DFT results

argutite (germanium oxide), (001)-plane biaxial strain: -3.6%; CHGNet 0.3.0 (machine-learned potential); lowest optical phonon at the zone centre (negative if imaginary) 84.88 cm⁻¹
rhombohedral aluminum trifluoride, +3% (0001) biaxial strain, out-of-plane dimension fixed; GLLB-SC; calculated smallest direct gap 13.26 eV [lab value: unstrained AlF3 (R-3c): band gap = 11.0 eV (approximate value)]
beta-silicon carbide, [110] axis strained uniaxially by -2%; EDIP (force field); energy relative to the unstrained cell 5.157 meV/atom; uniaxial stress, positive in tension -8.019 GPa
Li3Sb (space group Fm-3m); r2SCAN; calculated smallest direct gap 3.144 eV [lab value: Li3Sb (Fm-3m): smallest direct gap = 3.1 eV (film, optical)]
AgInTe2 (space group I-42d); PBEsol; bulk modulus 45 GPa [lab value: bulk modulus = 29.6 GPa (chalcopyrite)]
Sr4TeO3 (space group Pm-3m, #221); PBE; formation energy -1.90 eV per atom
wurtzite AlP (space group P63mc); PBEsol; lowest optical phonon at the zone centre (negative if imaginary) 99.07 cm⁻¹; mean electronic relative permittivity 8.386; long-wavelength refractive index (mean over directions) 2.896; birefringence (extraordinary less ordinary index) 0.065 [lab value: AlP (F-43m): refractive index = 2.97 (at the band-gap photon energy); AlP (sphalerite, F-43m): electronic permittivity = 7.5 (derived from refractive index measurements)]
C54 TiSi2 (space group Fddd); PBEsol (remark: without LO-TO splitting); highest zone-center phonon frequency 441 cm⁻¹